Q: What does DFT-r2SCAN give for Si3Ge3N8 (space group R-3m)?
A: The volume is 9.0 Å³/atom.

Task: estimate the revTPSS result for GaO (gallium monoxide) (space group Immm) (under 8 GPa).
Answer: volume 12.6 Å³/atom

Q: What does DFT-r2SCAN give for Au3Ag (space group Pmm2) (under 3 GPa)?
A: The volume is 17.1 Å³/atom.

When unstrained PbHfO3 (Pbam) is measured, the volume is 14.12 Å³/atom (diffraction).
Q: What does PET-OMat-S+D3(BJ) (machine-learned potential) give for PbHfO3 (lead hafnate) (space group R3m) ((0001) plane strained biaxially by -1.5%)?
A: The volume is 14.1 Å³/atom.